Computed values

When MgSnF6 (P312) is calculated with vdW-DF2, the elastic stiffness constant C33 is 111.4 GPa, the elastic stiffness constant C44 is 49.04 GPa, the Voigt-Reuss-Hill Poisson ratio ν_VRH is 0.228, the polycrystalline longitudinal sound velocity is 4.844 km/s, the polycrystalline shear wave velocity is 2.876 km/s and the Debye characteristic temperature from elastic data is 401.4 K. We ran PBEsol on MgRh2AgB (P4/mmm) and found that its elastic stiffness constant C33 is 300.9 GPa, its elastic stiffness constant C44 is 28.97 GPa, its free-carrier plasma energy averaged over all directions is 2.180 eV, its free-carrier plasma energy in the ab plane is 2.198 eV, its intraband plasma frequency ωp (E ∥ c) is 2.144 eV and its ρ0λ averaged over transport directions is 51.69 10⁻¹⁶ Ω m². We ran PBEsol on NaReCl6 (#148) and found that its elastic stiffness constant C33 is 29.26 GPa, its elastic stiffness constant C44 is 4.32 GPa, its largest single-site spin moment (m_max) is 1.254 μ_B, its Voigt-Reuss-Hill Poisson ratio ν_VRH is 0.304, its polycrystalline longitudinal sound velocity is 1.776 km/s and its polycrystalline shear wave velocity is 0.943 km/s. We ran HSE06 on BaGa2Ge2 (#139) and found that its elastic stiffness constant C33 is 52.66 GPa, its elastic stiffness constant C44 is 12.17 GPa, its Voigt-Reuss-Hill Poisson ratio ν_VRH is 0.360, its polycrystalline longitudinal sound velocity is 3.315 km/s, its polycrystalline shear wave velocity is 1.550 km/s and its Debye characteristic temperature from elastic data is 181.0 K. When TaTiN (#164) is calculated with PBEsol, the elastic stiffness constant C33 is 459.4 GPa, the elastic stiffness constant C44 is 120.4 GPa, the free-carrier plasma energy averaged over all directions is 3.305 eV, the free-carrier plasma energy in the ab plane is 3.099 eV, the intraband plasma frequency ωp (E ∥ c) is 3.683 eV and the ρ0λ averaged over transport directions is 20.27 10⁻¹⁶ Ω m². When Y3SbBi2 (#164) is calculated with HSE06, the elastic stiffness constant C33 is 93.77 GPa, the elastic stiffness constant C44 is 49.60 GPa, the Voigt-Reuss-Hill Poisson ratio ν_VRH is 0.246, the polycrystalline longitudinal sound velocity is 3.869 km/s, the polycrystalline shear wave velocity is 2.245 km/s and the Debye characteristic temperature from elastic data is 236.7 K. When Cd4Pt2InAl (#187) is calculated with PBEsol, the elastic stiffness constant C33 is 181.6 GPa, the elastic stiffness constant C44 is 39.71 GPa, the Voigt-Reuss-Hill Poisson ratio ν_VRH is 0.332, the polycrystalline longitudinal sound velocity is 3.973 km/s, the polycrystalline shear wave velocity is 1.994 km/s and the Debye characteristic temperature from elastic data is 249.5 K. When Cu2CrS4 (#111) is calculated with rVV10, the elastic stiffness constant C33 is 36.59 GPa, the elastic stiffness constant C44 is 6.57 GPa and the Voigt-Reuss-Hill Poisson ratio ν_VRH is 0.287. When LaZnAs (#194) is calculated with PBEsol, the elastic stiffness constant C33 is 110.0 GPa, the elastic stiffness constant C44 is 64.61 GPa, the Voigt-Reuss-Hill Poisson ratio ν_VRH is 0.270, the polycrystalline longitudinal sound velocity is 4.360 km/s, the polycrystalline shear wave velocity is 2.449 km/s and the Debye characteristic temperature from elastic data is 291.0 K. When Rb5KO2Te (#123) is calculated with HISS, the elastic stiffness constant C33 is 26.54 GPa, the elastic stiffness constant C44 is 4.14 GPa, the Voigt-Reuss-Hill Poisson ratio ν_VRH is 0.347, the polycrystalline longitudinal sound velocity is 2.956 km/s, the polycrystalline shear wave velocity is 1.431 km/s and the Debye characteristic temperature from elastic data is 142.9 K. We ran optB88-vdW on CaRu2GeAs (#107) and found that its elastic stiffness constant C33 is 142.4 GPa, its elastic stiffness constant C44 is 42.52 GPa, its Voigt-Reuss-Hill Poisson ratio ν_VRH is 0.288, its polycrystalline longitudinal sound velocity is 4.979 km/s, its polycrystalline shear wave velocity is 2.715 km/s and its Debye characteristic temperature from elastic data is 340.6 K. We ran PBEsol on CuInSe2 (#160) and found that its elastic stiffness constant C33 is 102.3 GPa, its elastic stiffness constant C44 is 14.59 GPa, its Voigt-Reuss-Hill Poisson ratio ν_VRH is 0.354, its polycrystalline longitudinal sound velocity is 3.828 km/s, its polycrystalline shear wave velocity is 1.818 km/s and its Debye characteristic temperature from elastic data is 211.0 K. In experiments on CuInSe2 (I-42d), the Poisson's ratio is 0.35 (polycrystal, 295 K, from pulse-echo speeds of sound). In experiments on CuInSe2 (chalcopyrite, I-42d), the Debye temperature is 222 K (calorimetric, 0 K value, low-temperature specific heat). In experiments on CuInSe2 (diamond-like, I-42d), the longitudinal speed of sound is 3.77 km/s (literature experiment) and the transverse speed of sound is 2.1 km/s (literature experiment). When LaPdGa2Al4 (#123) is calculated with HSE06, the elastic stiffness constant C33 is 148.7 GPa, the elastic stiffness constant C44 is 63.47 GPa, the Voigt-Reuss-Hill Poisson ratio ν_VRH is 0.266, the polycrystalline longitudinal sound velocity is 5.495 km/s, the polycrystalline shear wave velocity is 3.102 km/s and the Debye characteristic temperature from elastic data is 385.6 K. We ran HSE06 on Sc2NbGaC (#123) and found that its elastic stiffness constant C33 is 367.3 GPa, its elastic stiffness constant C44 is 88.34 GPa, its Voigt-Reuss-Hill Poisson ratio ν_VRH is 0.206, its polycrystalline longitudinal sound velocity is 7.173 km/s, its polycrystalline shear wave velocity is 4.366 km/s and its Debye characteristic temperature from elastic data is 561.6 K. We ran PBEsol on In2Ga5N7 (R3m) and found that its elastic stiffness constant C33 is 354.0 GPa, its elastic stiffness constant C44 is 64.70 GPa, its Voigt-Reuss-Hill Poisson ratio ν_VRH is 0.292, its theoretical Vickers hardness (Hv, empirical model) is 12.17 GPa, its polycrystalline longitudinal sound velocity is 6.540 km/s and its polycrystalline shear wave velocity is 3.544 km/s. We ran PBEsol on Sc3C (#167) and found that its elastic stiffness constant C33 is 177.5 GPa, its elastic stiffness constant C44 is 36.19 GPa, its Voigt-Reuss-Hill Poisson ratio ν_VRH is 0.279, its polycrystalline longitudinal sound velocity is 6.577 km/s, its polycrystalline shear wave velocity is 3.643 km/s and its Debye characteristic temperature from elastic data is 457.0 K. We ran SG4 on Sc3Ru2Al (#123) and found that its elastic stiffness constant C33 is 157.3 GPa, its elastic stiffness constant C44 is 62.26 GPa, its Voigt-Reuss-Hill Poisson ratio ν_VRH is 0.288, its polycrystalline longitudinal sound velocity is 5.820 km/s, its polycrystalline shear wave velocity is 3.175 km/s and its Debye characteristic temperature from elastic data is 409.6 K. When Sn3Ge2C (#119) is calculated with PBEsol, the elastic stiffness constant C33 is 100.9 GPa, the elastic stiffness constant C44 is 42.04 GPa, the Voigt-Reuss-Hill Poisson ratio ν_VRH is 0.288, the theoretical Vickers hardness (Hv, empirical model) is 5.025 GPa, the polycrystalline longitudinal sound velocity is 4.333 km/s and the polycrystalline shear wave velocity is 2.364 km/s. When TaNb2B6 (#166) is calculated with HSE06, the elastic stiffness constant C33 is 485.1 GPa, the elastic stiffness constant C44 is 235.9 GPa, the Voigt-Reuss-Hill Poisson ratio ν_VRH is 0.211, the polycrystalline longitudinal sound velocity is 8.382 km/s, the polycrystalline shear wave velocity is 5.073 km/s and the Debye characteristic temperature from elastic data is 799.7 K. When Sc3ZrSb2 (P-4m2) is calculated with PBEsol, the elastic stiffness constant C33 is 180.2 GPa, the elastic stiffness constant C44 is 36.92 GPa, the free-carrier plasma energy averaged over all directions is 2.865 eV, the free-carrier plasma energy in the ab plane is 3.279 eV, the intraband plasma frequency ωp (E ∥ c) is 1.767 eV and the ρ0λ averaged over transport directions is 18.56 10⁻¹⁶ Ω m². When ScCoFeGe2 (#119) is calculated with LDA, the elastic stiffness constant C33 is 263.5 GPa, the elastic stiffness constant C44 is 72.00 GPa, the Voigt-Reuss-Hill Poisson ratio ν_VRH is 0.304, the polycrystalline longitudinal sound velocity is 5.964 km/s, the polycrystalline shear wave velocity is 3.165 km/s and the Debye characteristic temperature from elastic data is 437.3 K. When Rb2MgGeO4 (I-4) is calculated with PBEsol, the elastic stiffness constant C33 is 57.58 GPa, the elastic stiffness constant C44 is 28.30 GPa, the maximum phonon frequency at Γ (simulation cell) is 776.8 cm^-1, the Voigt-Reuss-Hill Poisson ratio ν_VRH is 0.318, the polycrystalline longitudinal sound velocity is 4.655 km/s and the polycrystalline shear wave velocity is 2.405 km/s. We ran PBEsol on WPd4 (#87) and found that its elastic stiffness constant C33 is 334.2 GPa, its elastic stiffness constant C44 is 133.5 GPa, its Voigt-Reuss-Hill Poisson ratio ν_VRH is 0.327, its polycrystalline longitudinal sound velocity is 5.179 km/s, its polycrystalline shear wave velocity is 2.629 km/s and its Debye characteristic temperature from elastic data is 359.5 K. When V3Mo2 (R-3m) is calculated with HSE06, the elastic stiffness constant C33 is 292.6 GPa, the elastic stiffness constant C44 is 112.2 GPa, the Voigt-Reuss-Hill Poisson ratio ν_VRH is 0.339, the polycrystalline longitudinal sound velocity is 6.527 km/s, the polycrystalline shear wave velocity is 3.221 km/s and the Debye characteristic temperature from elastic data is 447.7 K.